{"compound": "(110) IrMoZrHf surface", "space_group": "F4̄3m, #216", "system": "film thickness 4.6 Å", "method": "PBEsol", "γ_surf [J/m^2]": 2.3}
{"compound": "Rb2Na2Cd2TeSe3", "space_group": "Pm", "method": "HSE06", "theoretical band gap [eV]": 2.3}
{"compound": "SrMoO4", "space_group": "P21/c", "system": "(001) surface, 10.5 Å film", "method": "LDA", "remark": "doubtful: it includes the strain energy of another functional's geometry", "γ_surf [J/m^2]": 0.5}
{"compound": "Co₂YGe₂", "space_group": "P4/nmm, #129", "method": "MACE-MPA-0 (machine-learned potential)", "isotropic shear modulus μ (Hill approximation) [GPa]": 46.34, "aggregate Young's modulus Y (VRH) [GPa]": 124.0, "C11 [GPa]": 191.9, "C12 [GPa]": 79.48, "C13 [GPa]": 109.5, "C33 [GPa]": 166.4}
{"compound": "Cr₃NaO₈", "space_group": "C2/m, #12", "system": "N substituting for O (site 3 of 3), substitution level 1/24", "method": "PBEsol", "net μ_spin per cell [Bohr magnetons]": 8, "largest local magnetic moment (spin contribution) [Bohr magnetons]": 2.094}
{"compound": "Co₂LaGeN", "space_group": "Cmcm, #63", "method": "HSE06", "remark": "doubtful: the cell isn't fully relaxed", "N(E) within ~0.4 eV of E_F [states/eV per atom]": 0.309, "spin polarization near the Fermi level [%]": -11.93, "largest local magnetic moment (spin contribution) [Bohr magnetons]": 1.977}
{"compound": "InAgTi", "system": "(11-20) film, ca. 9 Å thick, outermost silver exchanged for gold", "method": "HSE12s", "theoretical band gap [eV]": 0.0}
{"compound": "bixbyite In₂O₃", "system": "Be substituting for In (site 2 of 2), substitution level 1/16", "method": "r2SCAN", "lattice constant a [angstrom]": 10.11, "avg. dopant–NN distance (6 neighbors) [angstrom]": 2.296, "atomic volume change ΔΩ/Ω_0 [%]": -1.310}
{"compound": "SnY₂N", "space_group": "R3̄m, #166", "system": "neutral missing Sn atom, supercell size: 28 atoms", "method": "HSE06", "N(E) within ~0.4 eV of E_F [states/eV per atom]": 0.321}
{"compound": "(010) HfBi₂FeO₆ surface", "space_group": "P2₁/c, #14", "system": "film thickness 12.0 Å", "method": "PBEsol", "largest local magnetic moment (spin contribution) [Bohr magnetons]": 3.380}
{"compound": "TaNa₂CsSeS₃", "space_group": "Cm, #8", "method": "HSE06", "energy of mixing ΔE_mix (reference states: CsNa₂TaS₄ and CsNa₂TaSe₄, both in space group I4̄2m) [meV/atom]": -0.672}
{"compound": "Nb3Si2", "space_group": "P4/mbm", "system": "(101) surface, 10.8 Å film", "method": "HSE06", "remark": "doubtful: it includes the strain energy of another functional's geometry", "γ_surf [J/m^2]": 2.7}
{"compound": "Ti₂B₃", "space_group": "Cmcm, #63", "system": "neutral native B interstitial, supercell of 50 atoms, under boron-rich conditions", "method": "r2SCAN", "formation energy [eV]": 2.7}
{"compound": "Hf₄NO", "space_group": "P2₁/c, #14", "method": "PBEsol", "theoretical band gap [eV]": 0.0}
{"compound": "Mn₂CrC", "space_group": "Cmcm, #63", "system": "neutral missing C atom, supercell size: 24 atoms", "method": "vdW-DF-C09", "N(E) within ~0.4 eV of E_F [states/eV per atom]": 0.981}
{"compound": "(010) AuPtCa₂ surface", "space_group": "P2₁/m, #11", "system": "film thickness 8.8 Å", "method": "r2SCAN", "mean nearest-neighbour (NN) spacing [angstrom]": 2.852, "slab thickness between the outermost nuclei [angstrom]": 6.587, "minimum interatomic distance [angstrom]": 2.781}
{"compound": "Al₂Ti", "space_group": "P6₃/mmc, #194", "measured": "Al2Ti (Cmmm): volume 16.09 Å³/atom (diffraction)", "method": "PET-OMAD-S (machine-learned potential)", "atomic volume [Å^3/atom]": 16}
{"compound": "La2Fe2Al2C", "space_group": "C2/m", "system": "(010) surface, 6.3 Å film", "method": "PBEsol", "γ_surf [J/m^2]": 1.7}
{"compound": "AlTi₃C", "space_group": "R3̄m, #166", "system": "S substituting for C, substitution level 1/7", "method": "PET-OMat-S (machine-learned potential)", "substitution energy E_sub [eV]": 0.5}
{"compound": "Al₂NiPt", "space_group": "I4̄m2, #119", "system": "neutral missing Pt atom, 36-atom cell, chemical potentials of the pure elements", "method": "OFR2", "remark": "doubtful: it includes the strain energy of another functional's geometry", "formation energy [eV]": 2.4}
{"compound": "Cs3AgF4", "space_group": "Immm", "system": "(100) surface, 8.1 Å film", "method": "HSE06", "ionization potential [eV]": 4.4}
{"compound": "HgCd₄S₃Te₂", "space_group": "Cm, #8", "system": "Sb substituting for Te (site 1 of 2), substitution level 1/6", "method": "OFR2", "remark": "doubtful: it includes the strain energy of another functional's geometry", "substitution energy E_sub [eV]": 1.4}
{"compound": "In₈Cu₂AgNi", "space_group": "C222, #21", "method": "BEEF-vdW", "N(E) within ~0.4 eV of E_F [states/eV per atom]": 0.396}
{"compound": "(100) Ta₂ZrHfSi₂ surface", "space_group": "I4mm, #107", "system": "film thickness 5.7 Å", "method": "BEEF-vdW", "electron work function [eV]": 4.2}